Computed values

RuPdSi4 (R-3m, rhombohedral), N_i[0] defect, 24-atom cell by r²SCAN → maximum change in position of a host atom 0.659 angstrom
Mg7TiH16 (Fm-3m) by HSE (remark: doubtful) → spin polarisation of the electronic states near the Fermi level -57.01 %
Fr2AgF6 (Fm-3m, cubic), V_Fr[0] defect, 36-atom cell, from the pure elements by AM05 (remark: doubtful: it includes the strain energy of another functional's geometry) → defect formation energy 5.14 eV
1T-TiS2 (P-3m1), Hf substituting for Ti, 1 in 9 by r²SCAN+D3(BJ) → computed largest energy gap near the Fermi level 0.246 eV, computed HOMO-LUMO energy gap ΔEHL 0.246 eV [experiment: undoped TiS2 (C6, P-3m1): optical gap 0.7 eV (298 K, Ti1+xS2, x near 0)]
Na4CdAs2 (11-20) surface (R-3m, rhombohedral), 12.8 Å film by HISS (remark: doubtful: it includes the strain energy of another functional's geometry) → surface energy σ 0.38 J/m²
Ta3Ti2Ru7 (P-3m1, trigonal) by r²SCAN (remark: doubtful: the cell and its end members may not have kept one structure) → E_mix (ref. Ti5Ru7 and Ta5Ru7, both P-3m1) 18.38 meV per atom
Sc2Co2Zn (Immm, orthorhombic) by GGA-PBEsol (remark: without LO-TO splitting) → ω_max(Γ) 277 cm-1
Ir3Ni (P4/mmm, tetragonal), V_Ir[0] defect (next to 12 Ir), 32-atom cell, Ir-rich by r²SCAN+SOC (remark: doubtful: it includes the strain energy of another functional's geometry) → defect formation energy 1.81 eV
Cu3AgBi2O8 (P-1) by HSE → magnetization M 0.14 Bohr magnetons per atom
In3Ga2Te5 (C2/m, monoclinic), In_Te[0] defect (site 1 of 3), 30-atom cell by r²SCAN+D3(BJ)-ATM → DOS within ~0.4 eV of EF 0.331 states/eV per atom
stannite Cu2FeSnS4 by HSE (remark: not the ground state; doubtful) → computed band-gap energy 0.77 eV [experiment: band gap 1.39 eV (tetragonal stannite, powder, UV-Vis-NIR absorption)]
Pt4Pd5Ge4 (P-1, triclinic), V_Pt[0] defect, 26-atom cell, from the pure elements by MS2 (remark: doubtful: it includes the strain energy of another functional's geometry) → defect formation energy 1.00 eV
CaIrGaSn (010) surface (Cmc2_1, orthorhombic), 10.5 Å film by r²SCAN (remark: doubtful) → DOS within ~0.2 eV of EF 0.478 states/eV per atom
Ca2PdPtO6 (P312, trigonal) by EV93 (remark: doubtful) → reciprocal of the direction-averaged inverse hole effective mass 2.883 m_e
In5Ga3Te8 (I4/mmm, tetragonal) by r²SCAN+SOC → DOS within ~0.4 eV of EF 0.392 states/eV per atom
thortveitite-type Mn2As2O7 (110) surface, 5.2 Å film by DFT-LDA (remark: not the ground state) → EA 4.60 eV